Calculations on Mg₂MoO₇Se (P2₁, no. 4) with DFT (r2SCAN) yield a ΔHf of -2.17 eV per atom.
Calculations on Ag₅PTe₂Se₄ (Amm2, no. 38) with r2SCAN+rVV10 yield a ΔHf of -0.07 eV per atom.
Calculations on C22H26F4I2N4O2 (P-1) with r2SCAN+rVV10 yield a ΔHf of -0.28 eV per atom.
With DFT (r2SCAN), we obtain for NiNb₈ (I4/mmm, no. 139) a ΔHf of -0.02 eV per atom.
With DFT (r2SCAN), we obtain for Co₂ZrY (Amm2, no. 38) a ΔHf of -0.06 eV per atom.
Calculations on Nb2Pd3Pt4 (C2/m) with DFT (r2SCAN) yield a ΔHf of -0.59 eV per atom.
Calculations on La2NiPt3Al4 (P-4m2) with DFT (r2SCAN) yield a ΔHf of -1.04 eV per atom.
Calculations on Sr2PdCu4Ge3 (P-4m2) with DFT (r2SCAN) yield a ΔHf of -0.36 eV per atom.
Calculations on Mg₂CaSbAs (P3m1, no. 156) with r2SCAN+rVV10 yield a ΔHf of -0.98 eV per atom.
With DFT (r2SCAN), we obtain for SnZn₃Pd₄La₂ (P4̄m2, no. 115) a ΔHf of -0.71 eV per atom.
With r2SCAN+rVV10, we obtain for BaNa₅Br₇ (Cmcm, no. 63) a ΔHf of -1.96 eV per atom.
Calculations on ScPtGa4 (Cmcm) with DFT (r2SCAN) yield a ΔHf of -0.61 eV per atom.
Calculations on Zr5V5Si6 (Amm2) with DFT (r2SCAN) yield a ΔHf of -0.74 eV per atom.
With r2SCAN+rVV10, we obtain for UBeBa₂S₅ (Cmc2₁, no. 36) a ΔHf of -1.96 eV per atom.
Calculations on Zn₅Mg₁₃Y₅ (Cmcm, no. 63) with DFT (r2SCAN) yield a ΔHf of -0.21 eV per atom.
With DFT (r2SCAN), we obtain for Al₃CoMg₃Ge₂ (P6̄2m, no. 189) a ΔHf of -0.21 eV per atom.
Calculations on Rh3Bi2S2 (I213) with DFT (r2SCAN) yield a ΔHf of -0.41 eV per atom.
With DFT (r2SCAN), we obtain for Ga₃NiLa₃Ge₂ (P6̄2m, no. 189) a ΔHf of -0.73 eV per atom.
Calculations on In₆Sc₅Y (Immm, no. 71) with DFT (r2SCAN) yield a ΔHf of -0.56 eV per atom.
With DFT (r2SCAN), we obtain for InRh₅Y₆ (Immm, no. 71) a ΔHf of -0.78 eV per atom.
With DFT (r2SCAN), we obtain for NiFeZr₄As₂ (Pm, no. 6) a ΔHf of -0.81 eV per atom.
With r2SCAN+rVV10, we obtain for PdAg₅Te₆ (C2/m, no. 12) a ΔHf of -0.09 eV per atom.
With r2SCAN+U+rVV10, we obtain for Na3In3VCl8 (R-3m) a ΔHf of -1.49 eV per atom.
With DFT (r2SCAN), we obtain for Zn₂₂La₃ (I4₁/amd, no. 141) a ΔHf of -0.31 eV per atom. As measured, it has a formation enthalpy of -647.4 kJ/mol (powder, 298 K, solution calorimetry in liquid tin).